Ga₂Zr₃ (space group P4/mbm); r2SCAN; density of states within about 0.2 eV of the Fermi energy 1.035 states/eV per atom
Cr₂BaO₅ (space group Pmmn), +4.5% uniaxial strain along [001]; AK13; maximum atom-resolved spin moment 2.004 Bohr magnetons
2H-TaTe2 (space group P63/mmc); r2SCAN+rVV10 (remark: doubtful: it includes the strain energy of another functional's geometry); ΔHf -0.39 eV per atom
CuHfF6 (space group R-3); HSE06; maximum atom-resolved spin moment 0.893 Bohr magnetons
C₆H₃I₂NSe₃ (space group P1̄); r2SCAN+D3(BJ); V/N 18.2 Å³ per atom
MnGeTe₃ (space group R3̄), spins ferromagnetic; N12 (remark: doubtful: it includes the strain energy of another functional's geometry); ΔHf -0.06 eV per atom
Co₂CdMgO₄ (space group Cmmm); PET-OMat-S (machine-learned potential); bulk modulus B0 151 GPa
CaPdAlGe (space group R3m); r2SCAN; density 4.893 g/cm^3; mean nearest-neighbor separation 2.666 Å; a-axis lattice constant 4.270 Å; unit-cell edge length c 15.87 Å; mean Al-site bond distance (CN = 3) 2.470 Å
SnGe₄C (space group P3m1); PBEsol; density of states within about 0.2 eV of the Fermi energy 0.191 states/eV per atom
mercury selenide (space group P3₂21), +1.6% uniaxial strain along [1-100]; HSE06; V/N 29.7 Å³ per atom; vs experiment: unstrained HgSe (F-43m): volume 28.07 Å³/atom (diffraction)
titanium tritelluride (space group P2₁/m), -1.5% uniaxial strain along [100]; rev-vdW-DF2; density of states within about 0.2 eV of the Fermi energy 0.391 states/eV per atom; strain energy Es 2.426 meV per atom; longitudinal stress in uniaxial tension (+) or compression (−) -1.897 GPa
Nb2Ru (space group P-3m1); PET-OMat-S (machine-learned potential); ΔHf -0.21 eV per atom
Al₆CoLa (space group P4/mmm); vdW-DF-cx; V/N 18.6 Å³ per atom
Pt₃TcO₆ (space group Cmmm), +3% biaxial strain in the (010) plane; AM05; calculated energy band gap 0.00 eV
DyCuPb (space group P63mc); WC; calculated energy band gap 0.00 eV
Zr₂₇O₄₉ (space group P3m1), +1.6% biaxial strain in the (11-20) plane; PBEsol; strain energy Es 6.060 meV per atom; average in-plane stress (tensile positive) 5.181 GPa
PdPtSi₂ (space group P2₁/m), +2.4% biaxial strain in the (010) plane; AM05; density of states within about 0.2 eV of the Fermi energy 0.271 states/eV per atom
ZnS₂C₂Te₆F₆ (space group R3̄); r2SCAN+D3(BJ); density 4.477 g/cm^3; mean nearest-neighbor separation 2.020 Å; a-axis lattice constant 6.591 Å; unit-cell edge length c 30.56 Å; d_avg (Te site to first-shell neighbours) 2.827 Å
Zn₄Pd₇NiHf₄ (space group P4̄3m), on the lattice of Hf4NiPd7Sn4; HSE06; density of states within about 0.4 eV of the Fermi energy 0.477 states/eV per atom
TaBa₅Sb₃O₁₅ (space group P3m1), on the lattice of Sr5TaSb3O15; r2SCAN; calculated energy band gap 1.96 eV
OsLiI₆ (space group R3̄m), at 1 GPa; MACE-MPA-0 (machine-learned potential); V/N 40.0 Å³ per atom
ZnHgSSe (space group P6₃mc); PET-OMat-S (machine-learned potential); V/N 25.2 Å³ per atom
Ti₆C₃N₂ (space group C2/m), -3% biaxial strain in the (010) plane; vdW-DF; calculated energy band gap 0.00 eV
Ga2BiSb (space group P-4m2), P-4m2 order with 33% unlike pairs; AM05 (remark: doubtful: it includes the strain energy of another functional's geometry); ΔHf -0.03 eV per atom